TiO2-OI (Pbca): calculated and measured properties

Volume
- calculated, r²SCAN: 9.59 Å³/atom
- calculated, HSE06+D3: 9.28 Å³/atom
- calculated, HSE: 9.5 Å³/atom
- calculated, r2SCAN+U: 9.29 Å³/atom
- calculated, r2SCANh: 9.5 Å³/atom
- lab: 10.72 Å³/atom (diffraction)

Formation energy
- calculated, r2SCAN+U: -3.214 eV/atom
- calculated, r²SCAN: -3.27 eV/atom
- calculated, HSE: -3.123 eV/atom
- calculated, r2SCANh: -3.306 eV/atom
- calculated, HSE06+D3: -3.155 eV/atom
- lab: -941.8 kJ/mol, or -3.254 eV/atom (formation enthalpy, brookite, 298 K)

Band gap
- calculated, r2SCANh: 3.37 eV
- calculated, HSE: 3.62 eV
- calculated, HSE06+D3: 3.72 eV
- calculated, r2SCAN+U: 2.77 eV
- calculated, r²SCAN: 2.48 eV
- lab: 3.0 eV (brookite)
- lab: 3.2 eV (brookite, approximate)
- lab: 3.1 eV (brookite)
- lab: 3.3 eV (brookite)